Ni10Mg2AsP3 in C2
functional: HSE03
theoretical band gap: 0.00 eV

RuZn3Cd3 in C2/m
functional: DFT-HSE06
theoretical band gap: 0.00 eV

Ru2O5(100) surface in C2/m, 7.7 Å thick layer
functional: DFT-HSE06
theoretical band gap: 0.00 eV

Hf2WS6 in P-31m
functional: DFT-PBEsol
theoretical band gap: 0.00 eV

ScAgTe2O8 in Cmmm
functional: DFT-HSE06
theoretical band gap: 0.83 eV

CoV2MnMo2 in C2/m
functional: DFT-r2SCAN
theoretical band gap: 0.00 eV

Fe3Mn(0001) surface in P63/mmc, 3.9 Å thick layer
functional: DFT-r2SCAN
theoretical band gap: 0.00 eV

ZnAg8Au2(001) surface in C2/m, 12.3 Å thick layer
functional: DFT-HSE06
theoretical band gap: 0.00 eV

Al2MnGe in Cmcm
functional: PBEsol+SOC
theoretical band gap: 0.00 eV

Pt7MnSi2 in I4/mmm
functional: DFT (LDA)
remark: not the ground state
theoretical band gap: 0.00 eV

Y4Ge2N(001) surface in I4/mmm, 15.1 Å thick layer
functional: DFT-r2SCAN
theoretical band gap: 0.00 eV

Ta4Ru3Al in P4/mmm
functional: DFT-HSE06
theoretical band gap: 0.00 eV

GaFe5(100) surface in Cmmm, 3.9 Å thick layer
functional: DFT-HSE06
theoretical band gap: 0.00 eV

Zn5MgSe4Te2(10-10) surface in P31m, 6.2 Å thick layer
functional: HISS
theoretical band gap: 3.65 eV

Al2Pt3 in P63/mmc
functional: HSE12
theoretical band gap: 0.00 eV

Al5InSe5S in Cm
functional: DFT (LDA)
theoretical band gap: 1.12 eV

Rb5ClI4 in Immm, (010) surface, 10.8 Å film
functional: DFT-HSE06
theoretical band gap: 4.78 eV

Al2PSb in R3m
functional: DFT-r2SCAN
theoretical band gap: 0.71 eV

SrHOI(11-20) surface in P63mc, 4.2 Å thick layer
functional: HISS
theoretical band gap: 5.42 eV

PdMnP in P4/nmm
functional: DFT-r2SCAN
theoretical band gap: 0.00 eV

AlGaInAsSb2 in P1
functional: DFT-HSE06
theoretical band gap: 1.03 eV

Na4K2RbCsSe4 in I4mm
functional: B1WC
theoretical band gap: 2.90 eV

ZnPt2ScSr(100) surface in I-4m2, 4.2 Å thick layer
functional: DFT-HSE06
theoretical band gap: 0.00 eV

In4RuLa, (001)-oriented film, approximately 15 Å thick, indexed in the ordered unit cell, with Al on the outermost In sites
functional: DFT-r2SCAN
theoretical band gap: 0.00 eV

ε-InSe
functional: PBEsol+D3
theoretical band gap: 0.30 eV
expt.: band gap = 1.31 eV (4 K, near-band-edge photoluminescence peak)

MoZr2HfC4(11-20) surface in R3m, 6.5 Å thick layer
functional: N12
theoretical band gap: 0.00 eV

Pd5Zn in P-62m
functional: DFT-HSE06
theoretical band gap: 0.00 eV

PtBaSi3 in I4mm
functional: DFT-HSE06
theoretical band gap: 0.00 eV
expt.: band gap = 0 eV (BaNiSn3 type, a metal, no gap)

BaMg3 in P63/mmc
functional: DFT-PBEsol
theoretical band gap: 0.00 eV

full-Heusler AuBa2Sb
functional: DFT-HSE06
theoretical band gap: 0.98 eV

Al4Ni16Nb3Ta in P-43m
functional: BEEF-vdW
theoretical band gap: 0.00 eV

SnAg2BaS2Se2(100) surface in C2, 12.3 Å thick layer
functional: DFT-HSE06
theoretical band gap: 1.70 eV